Computed values

the RPA on formation and cohesion (on r²SCAN's orbitals) gives orthorhombic Co3Be2B in Cmmm, no. 65 (remark: from ferromagnetic hcp Co) a formation energy by the RPA of -0.25 eV per atom.

the RPA on formation and cohesion (on r²SCAN's orbitals) predicts that hexagonal Nb4GaC2 in P63/mmc, no. 194 has a formation energy by the RPA of -0.62 eV per atom and a cohesive energy by the RPA of 7.01 eV per atom.

the RPA on formation and cohesion (on r²SCAN's orbitals) predicts that tetragonal Ta2Si in I4/mcm, no. 140 has a formation energy by the RPA of -0.55 eV per atom and a cohesive energy by the RPA of 7.42 eV per atom. Experimentally, it has a formation enthalpy of -126 kJ/mol (298 K).

the RPA on formation and cohesion (on r²SCAN's orbitals) predicts that full-Heusler Co2MnGa (remark: from ferromagnetic hcp Co and α-Mn) has a formation energy by the RPA of -0.20 eV per atom. When it is measured, the formation enthalpy is -120 kJ/mol (powder, 298 K, high-temperature direct synthesis calorimetry).

the RPA on formation and cohesion (on r²SCAN's orbitals) predicts that Sc2SbS in Pnma has a formation energy by the RPA of -1.57 eV per atom and a cohesive energy by the RPA of 4.91 eV per atom.

the RPA on formation and cohesion (on r²SCAN's orbitals) predicts that rock-salt TiN in Fm-3m, no. 225 (remark: from hcp Ti) has a formation energy by the RPA of -1.76 eV per atom. Experiment gives it a formation enthalpy of -336.6 kJ/mol (NaCl type).

the RPA on formation and cohesion (on r²SCAN's orbitals) predicts that Ta7Ni6 in R-3m has a formation energy by the RPA of -0.24 eV per atom and a cohesive energy by the RPA of 6.55 eV per atom.

the RPA on formation and cohesion (on r²SCAN's orbitals) gives tetragonal Pa2Os in I4/mcm, no. 140 a formation energy by the RPA of -0.37 eV per atom.

the RPA on formation and cohesion (on r²SCAN's orbitals) predicts that orthorhombic Cu3SI2 in Imm2, no. 44 has a formation energy by the RPA of -0.24 eV per atom and a cohesive energy by the RPA of 2.72 eV per atom.